First-principles data

At the rVV10 level, HfZrNbTe6 in P3m1 (-1.6% biaxial strain in the (0001) plane) (remark: without LO-TO splitting) shows a highest phonon wavenumber at q = 0 (without LO–TO splitting) of 229 cm⁻¹. At the SevenNet-0 (machine-learned potential) level, Cs2K2Sb2Zn in R-3m, no. 166 (remark: without LO-TO splitting) shows a highest phonon wavenumber at q = 0 (without LO–TO splitting) of 240 cm⁻¹. According to r²SCAN, Lu2S3 in R-3, no. 148 (remark: without LO-TO splitting) has a highest phonon wavenumber at q = 0 (without LO–TO splitting) of 347 cm⁻¹. In experiments on Lu2S3 (R-3c), the highest zone-centre phonon is 312 cm⁻¹ (doped, highest Raman peak). At the PET-OMAD-S (machine-learned potential) level, Al3As2B3P4 in P3m1, no. 156 (remark: without LO-TO splitting) shows a highest phonon wavenumber at q = 0 (without LO–TO splitting) of 739 cm⁻¹.